rhombohedral strontium ruthenium iron oxide (Sr₃RuFeO₆) (No. 167); r²SCAN; largest spin moment on one atom 3.830 μB
triclinic sodium cobalt molybdenum oxide (NaCoMo₂O₈) (No. 2); PBE+U; lattice constant a 5.342 Å; lattice constant b 5.619 Å; lattice constant c 13.99 Å
Zn5STe4 (R3m); LDA; formation energy -0.5 eV per atom
tetragonal barium strontium titanium oxide (BaSr₂Ti₃O₉) (No. 123), (001) biaxial strain, ε = +0.8%; PBEsol; calculated smallest direct gap 2.094 eV
monoclinic Bi1 Sb1 Te3 (No. 12); PET-OMat-S+D3(BJ) (machine-learned potential); volume 33 Å³ per atom
Ga3SbN4 (Cm); WC (remark: doubtful: the gap is so narrow that the bands may be inverted); mean electron effective mass 0.34 electron masses
germanium telluride, nanosheet; WC; ionization potential 4.2 eV
rhombohedral As1 Ga5 N4 (No. 160); GFN1-xTB (tight binding); volume 15 Å³ per atom
hexagonal tungsten disulfide (No. 194), uniaxial ε_[11̄00] = +4.5%, ε⊥ = 0; GW (G0W0@PBE); calculated band gap 1.3 eV [lab value: unstrained WS2 (2H, P63/mmc): band gap = 1.35 eV]
defect chalcopyrite HgAl₂S₄, pressurized to 2 GPa; optB88-vdW (remark: doubtful); hole mass (harmonic mean over directions) 0.508 m_e
tetragonal gallium aluminum antimonide (Ga₇AlSb₈) (No. 115); PBE+D3 (remark: doubtful: the gap is so narrow that the bands may be inverted); hole mass (harmonic mean over directions) 0.045 m_e
Bi1 Ge1 Sb1 Te4, nanosheet, +1% in-plane biaxial strain; LDA (remark: doubtful); electron affinity 5.4 eV
YCl (R-3m); PBE+D3(BJ); density of states within about 0.2 eV of the Fermi level 1.606 states/eV per atom; mean Fermi velocity 0.871 10⁵ m/s
Ti2NbVN4 (R3m), +3% biaxial strain in the (10-10) plane; PBEsol; density of states within about 0.2 eV of the Fermi level 0.554 states/eV per atom; energy relative to the unstrained cell 29.00 meV/atom; mean in-plane stress, positive in tension 15.78 GPa
hexagonal bismuth niobium carbide (BiNbC₂) (No. 186); rev-vdW-DF2; formation energy 0.8 eV per atom
tetragonal Ge1 Hf2 O8 Si1 (No. 82), pressurized to 12 GPa; PBEsol; lattice constant a 4.719 Å; lattice constant c 10.21 Å; density 8.557 g/cm³; mean distance to the nearest neighbour 1.768 Å; shortest distance from Hf to its first shell of neighbours 2.068 Å; longest distance from Hf to its first shell of neighbours 2.226 Å
triclinic beryllium zinc cadmium oxide (Be₁₀ZnCdO₁₂) (No. 1), (010) biaxial strain, ε = +2%; PBE; calculated band gap 3.1 eV
tetragonal intermetallic MnFeNi₆ (No. 123), +1.2% [001] uniaxial strain; PBE; calculated band gap 0.0 eV
corundum-type indium oxide; HSE06@PBE; calculated band gap 2.4 eV [lab value: optical gap = 3.7 eV (corundum (α))]
Mn2Sb2Sn4O13 (Imm2); PBE+U; formation energy -1.7 eV per atom
rhombohedral indium gallium aluminum oxide (InGa₂AlO₆) (No. 146); revTPSS; mean electron effective mass 0.23 electron masses
Sb2 Se1 Te2, nanosheet, uniaxially strained by +0.75% along a shortest lattice vector; r²SCAN (remark: doubtful); electron affinity 4.2 eV
alpha-HgI2 (P42/nmc); r2SCAN+D3(BJ); mean electron effective mass 0.21 electron masses [lab value: HgI2 (phase not stated): electron mass = 0.37 m_e (single crystal, in the basal plane, 1.2 K, cyclotron resonance)]
cubic intermetallic Hg₂Sn (No. 225); PBEsol; formation energy 0.0 eV per atom